PBEsol predicts that PdPt$_3$Zn$_4$ [P4/mmm, no. 123] (at the lattice parameters of PdAu$_3$Zn$_4$) has a density of electronic states g(E) within roughly 0.2 eV on either side of the Fermi level of 0.467 states/eV per atom.
rSCAN predicts that YHf$_2$ [R$\bar{3}$m, no. 166] has an enthalpy of formation of 0.14 eV per atom.
r2SCAN predicts that Mg$_2$Cd$_2$S$_3$Se [R3m, no. 160] has a lowest zone-centre optic mode frequency (negative when imaginary) of 32.18 cm⁻¹.
HSE06 gives ScZrTi$_2$As$_2$ [I4mm, no. 107] a theoretical E$_{gap}$ of 0.00 eV.
r2SCAN gives InAl$_3$P$_2$As$_2$ [Amm2, no. 38] an enthalpy of formation of -0.59 eV per atom.
Experimentally, unstrained AlN (P63mc) has a volume of 10.43 Å³/atom (diffraction). MEAM (force field) gives AlN [P42/mnm] (-2% biaxial strain in the (110) plane) (remark: doubtful: it relaxed to a cell whose proportions differ from the given one's by over 8%) an atomic volume of 10.6 Å³/atom.
r2SCAN gives Cu$_2$ZnSnSeTe$_3$ [Cm, no. 8] (remark: without LO-TO splitting) a top zone-centre optical mode of 203 cm⁻¹.
MACE-MPA-0 (machine-learned potential) gives PdPt2Te3Se3 [R3] an atomic volume of 23.6 Å³/atom.
r2SCAN gives InB$_3$As$_4$ [R3m, no. 160] (at p = 10 GPa) a lowest zone-centre optic mode frequency (negative when imaginary) of 27.75 cm⁻¹.
SCAN gives Hf$_3$ZrMo$_2$N$_6$ [P$\bar{6}$m2, no. 187] a density of electronic states g(E) within roughly 0.4 eV on either side of the Fermi level of 0.495 states/eV per atom.
rVV10 predicts that ReMoS$_3$Te [P3m1, no. 156] (remark: without LO-TO splitting) has a top zone-centre optical mode of 429 cm⁻¹.
r2SCAN predicts that Al$_2$NP [P3m1, no. 156] (at p = 7.5 GPa) has a lowest zone-centre optic mode frequency (negative when imaginary) of 156.6 cm⁻¹.
Experiment gives SrSiN2 (P21/c) a volume of 13.81 Å³/atom (diffraction). LDA gives SrSiN2 [I-42d] an atomic volume of 12.6 Å³/atom.
HSE06 gives TiNbGeC [P63mc] an enthalpy of formation of -0.80 eV per atom.
r2SCAN gives Lu3ScSe3O4 [Amm2] (remark: doubtful) a directionally averaged long-wavelength refractive index of 4.047.
LDA predicts that IrNiCu [P3m1, no. 156] has a net spin moment of 0.09 μ_B/atom.